DFT results

Ag2Hg3Ge3S6 [I-4m2]
functional: r²SCAN+rVV10
total magnetic moment per atom: 0.00 μB per atom

KTmS2 [R-3m]
functional: r²SCAN+rVV10
remark: 4f moments left out
total magnetic moment per atom: 0.00 μB per atom

GeSe(010) surface [Cmc2₁]
functional: r²SCAN+rVV10
E_surf: 0.28 J/m^2

Fe₄O₇Sr [P312]
functional: r2SCAN
density ρ: 4.60 g cm⁻³
energy above the lowest-energy combination of other phases: 24 meV/atom
E_coh: 5.29 eV per atom

LaY3O6 [Ia-3]
functional: r2SCAN
bulk modulus B0: 143 GPa

IrMgS₄Sc [Imma], temperature: 300
functional: Boltzmann equation in PET-MAD, on a structure that the potential relaxed and DFT didn't
direction-averaged lattice thermal conductivity at 300 K from the phonon BTE with a machine-learning interatomic potential: 4.32 W/mK
κph at 300 K along the most thermally conductive direction, from the BTE using a machine learning potential (MLP): 5.83 W/mK
lattice thermal conductivity along the least conductive direction at 300 K (BTE, machine-learned potential): 3.10 W/mK
ratio of κL along the most conductive direction to that along the least conductive at 300 K (Boltzmann transport, ML interatomic potential): 1.88
mean phonon thermal conductivity κph at 300 K for isotopically pure material (Boltzmann transport, machine-learned force field): 4.34 W/mK
phonon ⟨Γ/ω⟩ at 300 K (MLIP, BTE): 1.71 %

B₆MgTa₂ [R3̄m]
functional: r2SCAN
calculated band gap Eg: 0.00 eV

Ta2O3F3 [Pm-3m]
functional: r2SCAN
formation enthalpy: -3.23 eV per atom

GeSbTe [Pnna]
functional: HSE06+D3
calculated direct band gap: 0.79 eV
density ρ: 5.95 g cm⁻³
energy above the lowest-energy combination of other phases: 90 meV/atom

Se₂Te [P1̄]
functional: r²SCAN+rVV10
cell volume per atom: 28.4 Å³ per atom

Ge₄HfS₆ [P1̄]
functional: an optimally tuned hybrid (PBE-based, with a spin-orbit correction)
calculated band gap indirectness (E_dir − Eg) from the optimally tuned hybrid: 0.17 eV

γ-MoTe₂
functional: HSE06
calculated band gap Eg: 0.00 eV
measured: MoTe2 (phase not stated): band gap = 1.0 eV (bulk)

Al₄CuGaW₂ [P4̄m2]
functional: r2SCAN
G-modulus: 114 GPa
elastic modulus: 279 GPa

BaSrPdO3 [Fddd]
functional: r²SCAN+rVV10
total magnetic moment per atom: 0.00 μB per atom

BeH₆Si₃ [P1̄]
functional: r²SCAN with independent particles and HSE06's gap
spread in the absorption edge across light polarizations: 1.68 eV
independent-particle electronic dielectric constant: 3.78
photovoltaic efficiency limit for an absorber thickness of 500 nm: 0.8 %
α at λ = 589 nm: 0.00 per μm

LuO₆TaTi(111) surface [P2₁/c]
functional: r2SCAN
E_surf: 1.34 J/m^2

SSc [P6₃/mmc]
functional: r²SCAN+rVV10
cell volume per atom: 17.9 Å³ per atom
measured: SSc (Fm-3m): volume = 17.23 Å³/atom (diffraction)

GaIn₂N₃ [Cmc2₁]
functional: r²SCAN+rVV10
formation enthalpy: -0.33 eV per atom

Si₂Te₃ [C2/m]
functional: HSE06
total magnetic moment per atom: 0.00 μB per atom

TmAgGeTe3 [P3m1]
functional: r²SCAN+rVV10, without spin-orbit coupling, averaged at 300 K, over all directions
avg. mh*: 0.33 m_e

Ga₁₂La₁₂O₄₈SbSc₇(011̄2) surface [R3̄]
functional: r2SCAN
E_surf: 1.42 J/m^2

Ba₇Bi₈O₂₄ [Pm3̄m]
functional: r2SCAN
difference in reflectivity between polarization directions at a wavelength of 633 nm: 0 points
average interband ε2 from 800 to 2500 nm: 1.0
average 700–1350 nm optical absorption per particle volume for a small spherical nanoparticle in water: 39.2 μm² per μm³
average 400–700 nm optical absorption per particle volume for a small spherical nanoparticle in water: 7.8 μm² per μm³

B1 MgO
functional: r2SCAN
formation enthalpy: -2.97 eV per atom
measured: formation enthalpy = -601.7 kJ/mol (298 K, Kubaschewski thermochemical tables)

InSbSe [Pnma], temperature: 600, bands: hse06, carriers: electrons, doping: 19
functional: strained cells' levels (r²SCAN, without spin-orbit coupling)
deformation potential constant E1 for electrons: 2.7 eV

Ag₂Hg [Immm]
functional: r²SCAN+rVV10
spin polarization of the current (negative for minority spin): 0.00 %
root mean square Fermi velocity: 14.14 10⁵ m/s
minimum directional plasma frequency: 8.60 eV
ρλ: 9.0 10⁻¹⁶ Ω m²
resistivity–mean free path product along the most favorable axis: 8.4 10⁻¹⁶ Ω m²
ρλ figure of merit along the least favorable axis: 9.6 10⁻¹⁶ Ω m²

CuO₆Pt₂Y [Cmmm]
functional: r²SCAN+U
formation enthalpy: -1.49 eV per atom

Sr3ScRhO6 [R-3c]
functional: Boltzmann equation in r²SCAN
relative coherence contribution to the lattice thermal conductivity at 300 K (BTE, r2SCAN): 7.33 %
max/min LTC anisotropy at 300 K (DFT-r2SCAN + BTE): 1.88
lowest directional κL at 300 K (r2SCAN, phonon BTE): 5.32 W/mK
⟨Γ/ω⟩ (phonon BTE, r2SCAN, 300 K): 1.43 %
lattice thermal conductivity (κxx + κyy + κzz)/3 at 300 K (r2SCAN, BTE): 6.88 W/mK
direction-averaged κL (r2SCAN, 300 K, 20 nm grains): 3.5 W/mK

BNi₄Si(112̄0) surface [P6̄], no spin
functional: r2SCAN
E_surf: 2.33 J/m^2

AlO₄Sb [I4₁md]
functional: r²SCAN, at 300 K with vibrations
vibrationally corrected r²SCAN volume at 300 K: 10.31 Å³ per atom

In₂O₇Si₂ [P4₁2₁2]
functional: r2SCAN
formation enthalpy: -2.46 eV per atom

Al₂O₆W [P4₂/mnm], temperature: 300, mass of: Al, mass: 96.0
functional: Boltzmann equation in r²SCAN+U, with Al's mass set to 96
interband tunnelling share of the lattice thermal conductivity at 300 K (Boltzmann equation, r²SCAN+U, modified mass for one element): 4.00 %
four-phonon scattering fraction for heat-carrying phonons at 300 K (BTE, r2SCAN+U, one element's mass changed): 4.0 %
mean free path above which phonons carry half of the heat at 300 K (Boltzmann transport equation, r²SCAN+U, altered mass for one element): 51.2 nm
a-axis phonon thermal conductivity κph at T = 300 K (Boltzmann transport, r2SCAN with Hubbard U, one element's mass artificially changed): 14.75 W/mK
κph along b (300 K, Peierls–Boltzmann equation, r²SCAN+U, mass substitution on one element): 14.75 W/mK
c-axis lattice thermal conductivity at 300 K from the Boltzmann transport equation in r2SCAN+U with the atomic mass of one element modified: 14.98 W/mK

HMn₂S [Cmcm]
functional: r2SCAN
density ρ: 4.21 g cm⁻³
energy above the lowest-energy combination of other phases: 130 meV/atom
E_coh: 3.39 eV per atom
total DOS at the Fermi energy: 0.17 per eV per atom